First-principles data

formula; space group; case; experiment; method; result
Nd₅SbTe₄; I4/m; -; -; r2SCAN+rVV10; incompressibility 64 GPa
Dy₄NiTl; F4̄3m; (331) surface plane, spin-restricted; -; r2SCAN; specific surface energy 1.15 J/m^2
o-SiP; -; -; volume 20.64 Å³/atom (293 K, diffraction); r2SCAN+rVV10; volume 20.8 Å³/atom
TaMnCo₄; F4̄3m; -; -; r2SCAN; "shear modulus G 82 GPa; tensile modulus 217 GPa"
monoclinic NiCo₂Se₄; -; -; -; r2SCAN; magnetization M 0.00 μB/atom
GeI₂Br₂; C2/c; (201̄) surface plane; -; r2SCAN+rVV10; specific surface energy 0.12 J/m^2
wurtzite CoO; P6₃mc; double counting: following, bands: pbesol, kelvin: 600; -; PBEsol+DMFT at 600 K with no U on the anions; magnetic-ion contribution to the states at the poorer edge of the DMFT gap (0 if there is no gap or a wide band sets it) 0.00 %
TiV₂O₄; Fd3̄m; -; -; PBEsol+DMFT at 600 K; magnetic-ion contribution to the states at the poorer edge of the DMFT gap (0 if there is no gap or a wide band sets it) 25 %
In₃Te₂; R3̄m; -; -; the RPA on the volume (on r2SCAN's orbitals); RPA atomic volume 30.44 Å³/atom
orthorhombic Sr₂ScGaO₅; -; -; -; r2SCAN; "crystal density 4.82 g cm⁻³; signed distance to the hull of all other phases (positive above) -29 meV atom⁻¹; cohesive energy of the solid 5.82 eV atom⁻¹"
Y₃CoO₆; Cmc2₁; (110) surface plane; -; r2SCAN; specific surface energy 1.08 J/m^2
Ag2GaBS4; I-4; -; -; r2SCAN; "shear modulus G 22 GPa; tensile modulus 59 GPa"